Simulation summary

1. MgCdSSe (P3m1): mBJ calculated direct band gap 2.692 eV
2. Ga6Sb3Se2S (C2/m): SG4 mean atomic volume 20.9 Å³/atom
3. tantalum(IV) fluoride (I4/mmm), under biaxial strain of -1% in the (001) plane: r2SCAN+rVV10+SOC mean atomic volume 12.5 Å³/atom
4. MgSeF (C2/m): r²SCAN (remark: without LO-TO splitting) maximum zone-center phonon frequency (no LO-TO splitting) 436 cm⁻¹
5. PoAlGaTe4 (I-4): GGA-PBEsol mean atomic volume 31.0 Å³/atom
6. Ba2FeH6 (Fm-3m): r²SCAN mh* (harmonic average over directions) 7.233 m0
7. SnPb2SSe2 (P-3m1): DFT-LDA mean atomic volume 26.7 Å³/atom
8. Sr2NiCuAs2 (P-6m2), on the lattice of Sr2NiCuP2: GAM DOS within ~0.2 eV of EF 0.346 states/eV per atom
9. Zr3SnO8 (P-43m): HSE calculated direct band gap 5.872 eV
10. Hg4STe3 (R3m): Stillinger-Weber (force field) Hill shear modulus 15.88 GPa, E_VRH 42.87 GPa, C11 71.09 GPa, C12 37.57 GPa, C13 34.11 GPa, C33 73.27 GPa
11. TeAsF (P3m1): rVV10 (remark: doubtful: it relaxed to a cell whose proportions differ from the given one's by over 8%) mean atomic volume 21.6 Å³/atom
12. Ag4CuSi (P4/mmm): GGA-PBEsol lowest optical-branch frequency at the BZ center (negative for an imaginary mode) 60.44 cm⁻¹, phonon-induced electrical resistivity parallel to the basal plane at 300 K 9.328 μΩ-cm, c-axis electron-phonon resistivity at 300 K 10.35 μΩ-cm, electron-phonon coupling strength λ 0.370, conduction-electron mean free path at 300 K 11.66 nm
13. Hf3TiCN3 (Pm-3m): DFT-LDA bulk modulus K 296 GPa
14. Cu2Ga2STe3 (C2), +5.4% shear strain between [100] and [010]: GGA-PBEsol lowest optical-branch frequency at the BZ center (negative for an imaginary mode) 59.44 cm⁻¹
15. CaZnGa2 (R-3m): GGA-PBEsol DOS within ~0.2 eV of EF 0.343 states/eV per atom, average band velocity magnitude at EF 7.732 10⁵ m/s, Hill shear modulus 31.95 GPa, E_VRH 79.69 GPa, C11 115.8 GPa, C12 34.04 GPa
16. ordered Si0.5Ge0.5 (P6_3mc), under biaxial strain of +1% in the (10-10) plane: HSE (remark: without LO-TO splitting) maximum zone-center phonon frequency (no LO-TO splitting) 417 cm⁻¹; vs expt.: Si0.5Ge0.5 (diamond-type random alloy, Fd-3m): highest zone-centre phonon = 490 cm⁻¹ (film, 300 K, Raman scattering)
17. Hf2ZrTi3N6 (C2/m): HISS mean atomic volume 10.5 Å³/atom
18. elpasolite Cs2KInF6: WC calculated direct band gap 5.648 eV
19. BaAl2ZrO6 (P-3m1), on the lattice of PbAl2ZrO6: r²SCAN average distance from each atom to its closest neighbor 1.917 Å, average distance from the Ba site to its 6 nearest neighbors 2.553 Å
20. Ca2AlNbO6 (I4/m): Hartree-Fock (remark: without LO-TO splitting) maximum zone-center phonon frequency (no LO-TO splitting) 939 cm⁻¹
21. AlGa3Sb3As (Pm): GGA-PBEsol calculated bandgap energy 0.00 eV
22. WSn3S6Te2 (P3m1): r2SCAN+rVV10 density 5.837 g/cc, average distance from each atom to its closest neighbor 2.636 Å, unit-cell parameter a 3.521 Å, lattice parameter c 26.16 Å, average distance from the Sn site to its 6 nearest neighbors 2.703 Å
23. Ca2ScRuO6 (Fm-3m): r2SCAN+SOC (remark: not the ground state) largest single-site spin moment (m_max) 2.043 μ_B, magnitude of the largest atomic orbital magnetic moment 0.021 μ_B
24. Ti2Ni2Si (Immm): DFT-LDA (remark: doubtful: it includes the strain energy of another functional's geometry) formation energy from the elements -0.60 eV/atom